formula  symmetry  system  functional  remark  result  measured
Ge3Si3N8  C2  neutral missing N atom (site 3 of 4), relative to the pure elements, supercell of 28 atoms  SevenNet-0+D3(BJ) (machine-learned potential)  -  formation energy 3.99 eV  -
ZrTi3Re8  P3m1  -  PET-OMat-S (machine-learned potential)  -  transverse speed of sound in a polycrystal 1.977 km/s; elastic Debye temperature 260.7 K  -
Cs2PbCdCl6  P4/mmm  -  r2SCAN  -  formation energy -1.75 eV/atom  -
VSnSe4  P2/m  2D sheet, thickness 1 layer  PBE+D3(BJ)  -  density of states within about 0.2 eV of the Fermi level 0.502 states/eV per atom; spin polarisation near the Fermi level 62.63 %; largest spin moment on one atom 0.960 μB  -
Sc2InAl3N6  P31m  (10-10) surface, 9.8 Å film  PET-OMat-S (machine-learned potential)  -  surface energy 1.32 J/m2  -
Ga2AlSb3  P1  Ge substituting for Ga (site 2 of 4), 1 of 8 replaced  AM05  doubtful: it includes the strain energy of another functional's geometry  substitution energy 0.87 eV  -
MgO2 (11-20)  R-3m  7.9 Å thick film  r2SCAN  -  electron affinity 1.89 eV  -
L10 PdHg (1 1 0)  -  6.3 Å thick film  PBE  -  calculated band gap 0.00 eV  -
TaWS4  Pm  2D sheet, 2L  r2SCAN+D3(BJ)  -  mean distance to the nearest neighbour 2.421 Å; height between the outermost atoms 9.212 Å; mean spacing of the layers 6.086 Å  -
NiSi  Pmmn  -  SevenNet-0 (machine-learned potential)  doubtful: it relaxed to a cell whose proportions differ from the given one's by over 8%  formation energy -0.47 eV/atom  NiSi (Pnma): formation enthalpy = -20.6 kcal/mol (298 K)
1T-SnSe2  -  -  PBE+D3(BJ)  -  mean electron effective mass 0.26 m_e  electron mass = 2.9 m_e (trigonal, density-of-states)
Cu3AgIn3Sn  Pmm2  -  PET-OMat-S (machine-learned potential)  -  formation energy 0.03 eV/atom  -
MgTe (1 1 0)  F-43m  16.1 Å thick film  rSCAN  -  ionization energy 6.16 eV  -
In2Ga5P7  Imm2  neutral antisite Ga on the P sublattice (site 1 of 4), 28 atoms/cell  r2SCAN  -  mean outward shift of the defect site's first shell of neighbours 0.059 Å; largest shift of a host atom 0.127 Å  -
SnGe2Si5  Cm  -  PBEsol  -  energy of mixing from Sn3Si5 and Ge3Si5 in the Cm structure 15.97 meV/atom  -
Si2CGe  P3m1  As substituting for C (site 2 of 2), 1 of 8 replaced  PBEsol  -  density of states within about 0.4 eV of the Fermi level 0.149 states/eV per atom  -
In2Ga3BAl2P8  Pm  -  PET-MAD-S 1.6 (machine-learned potential)  -  longitudinal speed of sound in a polycrystal 6.164 km/s; transverse speed of sound in a polycrystal 3.551 km/s; elastic Debye temperature 430.0 K  -
FeCo2  P-3m1  -  PBE  -  net magnetic moment 1.87 μB/atom  -
Nb2VSi6  C222  -  PBEsol  -  lowest optical phonon at the zone centre (negative if imaginary) 145.9 cm⁻¹  -
WMoO6  Pm  2D sheet, thickness 1 layer  LDA  doubtful: it includes the strain energy of another functional's geometry  formation energy -2.26 eV/atom  -
chalcopyrite CuInSe2  I-42d  -  LDA  doubtful: it includes the strain energy of another functional's geometry  formation energy -0.35 eV/atom  formation enthalpy = -200 kJ/mol, or -0.52 eV/atom
TiNbN2 (0 0 1)  I4_1/amd  6.4 Å thick film  r2SCAN  -  work function 2.68 eV  -
Mo (0 0 1)  -  6.3 Å thick film  PBE  -  surface energy 3.19 J/m2  Mo (bcc, Im-3m): mean surface energy = 2.2 J/m²
InAlTe2  R-3m  neutral antisite Al on the Te sublattice, relative to the pure elements, supercell of 28 atoms  PBE  -  formation energy 1.69 eV  -
InAs  -  (10-10)-oriented film, thickness: approx. 8 Å  HSE06@PBE  -  calculated band gap 1.28 eV  -
Li4BaN2  I41/amd  -  PBEsol  -  formation energy -0.46 eV/atom  -
NbW3  P4/mmm  neutral missing W atom (next to 8 W), in the niobium-rich limit, using a cell of 32 atoms  r2SCAN  -  formation energy 5.01 eV  -
CsICl2 (10-10)  R-3m  5.4 Å thick film  r2SCAN  -  mean distance to the nearest neighbour 2.801 Å; distance between the film's outermost nuclei 3.885 Å; shortest distance between two atoms 2.543 Å  -
Sr2AuC  Cmcm  (001) surface, 7.5 Å film  MACE-MPA-0 (machine-learned potential)  -  surface energy 0.43 J/m2  -
NaBiO2  C2/c  -  PBE  -  volume 16.1 Å³/atom  volume = 15.60 Å³/atom (diffraction)
InGa2AlAs4  P-4m2  -  HSE06  -  calculated widest gap near the Fermi level 1.247 eV; calculated gap between filled and empty levels 1.247 eV  -
LaI3  R-3  -  PBE+D3(BJ)  -  formation energy -1.82 eV/atom  LaI3 (Cmcm): formation enthalpy = -167.4 kcal/mol (298 K)